Simulation summary

According to r²SCAN, MgAg2Cu (space group I4/mmm) (+1.2% biaxial strain in the (110) plane) has a cell length a of 4.061 angstrom, a cell parameter along the c axis of 7.850 angstrom, a mass density of 7.788 g/cm³, a mean nearest-neighbor separation of 2.824 angstrom, a min. Mg–1NN distance of 2.824 angstrom and a distance from Mg to its farthest first-shell neighbor of 2.905 angstrom.

According to OFR2, ScTiCu4In2 (space group P4/mmm) has a formation energy from the elements of -0.26 eV/atom.

At the LDA level, Al₂Ga₂N₃As (space group Cm, no. 8) shows a DOS within ~0.4 eV of EF of 0.051 states/eV per atom.

According to rVV10, Hf2PtSe3Te3 (space group Cm) (-2% uniaxial strain along [010]) has a lowest zone-centre optic mode frequency (negative when imaginary) of 40.14 cm^-1.

According to r²SCAN, rock-salt InAs (space group Fm-3m) (-3% uniaxial strain along [110]) has a volume per atom of 22.7 Å³ per atom. Experiment gives unstrained InAs (F-43m) a volume of 27.79 Å³/atom (diffraction).

At the PET-OMat-S (machine-learned potential) level, Sc₄C₂SbAs (space group P6̄m2, no. 187) shows an elastic stiffness coefficient c44 of 63.92 GPa, a ν_VRH of 0.238, an isotropic aggregate VP of 6.244 km/s, a polycrystalline transverse sound velocity of 3.662 km/s and a Debye temperature from elastic constants of 467.3 K.

According to r²SCAN+D3(BJ), LuBrI₂ (space group P2₁/m, no. 11) (remark: doubtful) has a mh* (harmonic average over directions) of 0.591 m₀.

According to bond-order (force field), ordered CdSe₀.₆Te₀.₄ (space group Imm2, no. 44) (-0.8% (010) biaxial strain) has a lowest zone-centre optic mode frequency (negative when imaginary) of 44.26 cm^-1.

At the r²SCAN+D3(BJ)-ATM level, ordered Cd₀.₅Hg₀.₅S (space group C2, no. 5) (remark: doubtful) shows a ⟨ε∞⟩ of 7.733 and a directionally averaged long-wavelength refractive index of 2.781.

At the r²SCAN level, ordered Ge₀.₅Si₃.₅C (space group R3m, no. 160) (at 4 gigapascals) shows a volume per atom of 15.8 Å³ per atom.

At the vdW-DF-C09 level, TiInSn (space group Cmcm, no. 63) shows a DOS within ~0.2 eV of EF of 0.614 states/eV per atom.

At the TPSS level, ZnCuSnSiAs₄ (space group I4̄, no. 82) shows a DOS within ~0.4 eV of EF of 0.343 states/eV per atom.

At the MACE-MPA-0 (machine-learned potential) level, TiCo₂Pt (space group Cmmm, no. 65) shows a volume per atom of 13.0 Å³ per atom.

According to HSEsol, LaIrSiP (space group P4/nmm) has a volume per atom of 19.3 Å³ per atom.

At the PBEsol level, AlAs (space group P42/mnm) shows a bulk modulus K of 66 GPa. In the lab, AlAs (zincblende, F-43m) shows a bulk modulus of 77 GPa.

At the rVV10 level, HfZr₂S₂Se₂Te₂ (space group Cm, no. 8) (-1.2% (001) biaxial strain) shows a volume per atom of 26.9 Å³ per atom.

According to SevenNet-l3i5 (machine-learned potential), Ga₄GeO₄ (space group I4̄, no. 82) has an elastic stiffness coefficient c44 of 29.97 GPa, a ν_VRH of 0.353, an isotropic aggregate VP of 4.537 km/s, a polycrystalline transverse sound velocity of 2.165 km/s and a Debye temperature from elastic constants of 283.9 K.

At the GFN1-xTB (tight binding) level, SiC (space group P-6m2) shows a volume per atom of 9.8 Å³ per atom. In experiments on SiC (24-layer polytype, R3m), the volume is 10.37 Å³/atom (diffraction).

According to CAM-B3LYP, zinc telluride (ZnTe) (space group F4̄3m, no. 216) (uniaxially strained by +0.5% along [111]) has a theoretical energy band gap of 4.71 eV. Experiment gives unstrained ZnTe (zincblende, F-43m) a band gap of 2.3 eV.

According to optB88-vdW, KAgPbF₆ (space group P312, no. 149) has a theoretical direct band gap of 0.577 eV.

According to r²SCAN, TlTeS (space group P1, no. 1) has an effective mass of electrons of 0.30 m₀.

At the r²SCAN+D3(BJ) level, HfTiS6 (space group Pm) shows a volume per atom of 19.4 Å³ per atom.

At the SevenNet-l3i5 (machine-learned potential) level, Fe₂Ni (space group C2/m, no. 12) shows a largest normal-mode wavenumber at the simulation cell's Brillouin-zone center of 257.4 cm^-1.

At the PBEsol level, WNi4 (space group I4/m) (+1% uniaxial strain along [100]) shows a lowest zone-centre optic mode frequency (negative when imaginary) of 180.6 cm^-1.

According to PET-OMat-S (machine-learned potential), YRuCu (space group Imma) (+2% biaxial strain in the (001) plane) has a lowest zone-centre optic mode frequency (negative when imaginary) of 100.3 cm^-1.

At the optB86b-vdW level, ordered Al₀.₇₅In₀.₂₅Te (space group I4̄2m, no. 121) (remark: doubtful: it includes the strain energy of another functional's geometry) shows a ΔH_mix relative to InTe (I4/mcm) and AlTe (I4/mcm) of 87.88 meV/atom.

At the HSE03 level, FrFeF₆ (space group R3̄m, no. 166) (lattice parameters set to FrRuF₆ values) shows a largest local magnetic moment (spin contribution) of 2.629 Bohr magnetons.

At the MACE-MPA-0 (machine-learned potential) level, PbGe₂ (space group Imm2, no. 44) shows a bulk modulus K of 42 GPa.

At the r²SCAN level, ZnCd₂Al₃Bi₃Te₃ (space group Cm, no. 8) shows a mass density of 5.884 g/cm³, a mean nearest-neighbor separation of 2.717 angstrom, a cell length a of 7.804 angstrom, a b-axis lattice constant of 13.53 angstrom, a cell parameter along the c axis of 7.827 angstrom and a conventional unit cell angle β of 109.4 degrees.

According to r²SCAN, Zn₃Se₂Te (space group Imm2, no. 44) has a lowest zone-centre optic mode frequency (negative when imaginary) of 61.13 cm^-1, an average lattice thermal conductivity at room temperature of 12.02 W/mK and an average lattice thermal conductivity of the isotopically pure crystal at room temperature of 12.57 W/mK.

At the HSE06 level, In₃Sn₂ (space group P3̄m1, no. 164) shows a lowest zone-centre optic mode frequency (negative when imaginary) of 40.23 cm^-1.

At the LDA level, Rb2ZnGeSe4 (space group I-42m) (-3% biaxial strain in the (100) plane) shows a volume per atom of 24.8 Å³ per atom.